Computed values

Task: estimate the HSE result for rhombohedral ordered In₀.₇₅Al₀.₂₅As in R3m, no. 160.
Answer: calculated band gap 0.8 eV

Experiment gives LaVO4 (P21/c) an optical gap of 3.4 eV (roughly, from a Tauc plot that assumes an indirect gap, at room temperature, by diffuse reflectance, on a polycrystal).
Task: estimate the r²SCAN result for tetragonal LaVO₄ (lanthanum vanadate) in I4₁/a, no. 88 (lattice fixed to that of LaTaO₄).
Answer: calculated band gap 3.5 eV

Q: What does r²SCAN give for trigonal ordered Hf₀.₅Ti₀.₅SnC₂ in P3m1, no. 156 (ε_biax = -3% in the (112̄0) plane, all other strains zero)?
A: The mean NN distance is 2.078 Å, the minimum first-shell distance around Hf is 2.113 Å and the d_max from Hf to its first coordination shell is 2.126 Å.

Q: What does HSE give for Cd3HgSb4As4 in R3m (+4.5% biaxial strain in the (0001) plane)?
A: The mean atomic volume is 28 Å^3/atom.

Q: What does r²SCAN give for monoclinic NaYAs₂O₇ in C2, no. 5 (-1% uniaxial deformation along [100])?
A: The mean atomic volume is 14 Å^3/atom.

When unstrained SiO2 (amorphous) is measured, the electronic permittivity is 2.25. When unstrained SiO2 (quartz) is measured, the refractive index is 1.544 (white light).
Q: What does EV93 give for monoclinic SiO₂ (silicon dioxide) in C2, no. 5 (+1.5% uniaxial deformation along [100])?
A: The mean high-frequency relative permittivity is 2.009 and the directionally averaged long-wavelength refractive index is 1.417.

Q: What does GGA-PBEsol give for CuIn2AsSe2 in I-4m2 (+1.5% biaxial strain in the (001) plane)?
A: The mean atomic volume is 26 Å^3/atom.

Task: estimate the GGA-PBEsol result for tetragonal Ge₅C₃ in I4̄2m, no. 121.
Answer: formation energy per atom 0.5 eV/atom